crystal & space group & system & theory & remark & result & measured \\
\hline
rhombohedral GeSe & - & - & PBE0@PBE & - & computed widest gap near the Fermi level 0.595 eV; computed gap between filled and empty levels 0.595 eV & GeSe (Pnma): band gap = 1.0 eV (single crystal, optical absorption) \\
Sr2CuNi3As4 & C222 & - & PBE & - & density 6.418 g/cm³; mean distance to the nearest neighbour 2.563 Å; lattice constant a 5.913 Å; lattice constant b 10.58 Å; lattice constant c 5.910 Å; mean distance from Ni to its 4 nearest neighbours 2.394 Å & - \\
trigonal Au3Bi2PtSn2 & P3m1 & - & PBE & - & density 12.18 g/cm³; mean distance to the nearest neighbour 2.841 Å; lattice constant a 4.467 Å; lattice constant c 11.37 Å; mean distance from Pt to its 8 nearest neighbours 2.853 Å; mean distance from Au to its 8 nearest neighbours 2.943 Å & - \\
4H-SZn & - & neutral missing zinc atom (V_Zn) (site 2 of 2), 32-atom cell & PBE & doubtful: the moment doesn't fit the electron count, so bands are partly filled on this k-mesh & net spin moment of the cell 0.650 μB; largest spin moment on one atom 0.078 μB & - \\
(110)-oriented body-centered cubic Au surface & - & 11.5 Å film & PBE & doubtful: it includes the strain energy of another functional's geometry & surface energy 0.71 J/m² & Au (Fm-3m): mean surface energy = 1.4 J/m² (solid-vapor) \\
BiSbSeTe2 & P2/m & - & r2SCAN+D3(BJ) & - & mean spacing of the layers 10.21 Å & - \\
(11-20)-oriented hexagonal BiMn surface & P6_3/mmc & 4.2 Å film & MS2 & - & density of states within about 0.2 eV of the Fermi level 0.559 states/eV per atom; spin polarisation near the Fermi level -0.89 %; largest spin moment on one atom 3.642 μB & - \\
monoclinic ordered AlTa0.5Nb0.5O4 & Cm & neutral missing oxygen atom (V_O) (site 4 of 8), 36-atom cell, from the pure elements & PBE & doubtful: it includes the strain energy of another functional's geometry & defect formation energy 5.89 eV & - \\